SrS2 [Immm]
functional: WC
ΔH_f: -1.54 eV per atom

MgSnO3 [Pnma]
functional: rigid-ion Morse (force field)
volume: 11.1 Å³/atom

Sr2MgAl3 [Cm, monoclinic]
functional: DFT-LDA
D(E) averaged from about 0.4 eV below to about 0.4 eV above E_F: 0.502 states/eV per atom

K2NiF4-type Rb2MgF4, under uniaxial strain of +2% in the [100] direction
functional: DFT (PBEsol)
strain energy per atom: 1.361 meV per atom
uniaxial stress (+ tensile, − compressive): 1.322 GPa

RbSr2TaO5 [Immm, orthorhombic]
functional: hybrid DFT (HSE06)
bulk elastic modulus: 104 GPa

NaBaBi [F-43m, cubic]
functional: DFT (PBEsol)
isotropic shear modulus μ (Hill approximation): 9.06 GPa
Young's modulus (Voigt–Reuss–Hill average): 23.85 GPa
C11: 37.51 GPa
C12: 13.82 GPa
C44: 7.56 GPa

Ni2CuAl [Fm-3m]
functional: EAM (force field)
volume: 12.7 Å³/atom

Ba2ZnCd [P4/mmm, tetragonal], cell parameters taken from Ba2ZnIn
functional: DFT (r2SCAN)
electron-phonon resistivity at 300 K: 29.8 μΩ·cm

La2Rh3Zn [R-3m, rhombohedral]
functional: DFT (r2SCAN)
D(E) averaged from about 0.2 eV below to about 0.2 eV above E_F: 0.450 states/eV per atom
direction-averaged Drude plasma frequency: 3.908 eV
basal-plane Drude plasma energy ħω_p: 3.743 eV
ħω_p,c: 4.219 eV
(ρλ)_avg over directions: 16.28 10⁻¹⁶ Ω m²
ρλ figure of merit for basal-plane transport: 17.39 10⁻¹⁶ Ω m²

GaPO4 [I-4]
functional: hybrid DFT (HSE06)
calculated bandgap: 6.86 eV
experiment: GaPO4 (P3121): band gap = 7.1 eV

VIr2Zn [P4/mmm], +1% biaxial strain in the (001) plane
functional: AM05
volume: 13.5 Å³/atom

InGa4BSb6 [P3m1]
functional: r²SCAN0
calculated bandgap: 0.60 eV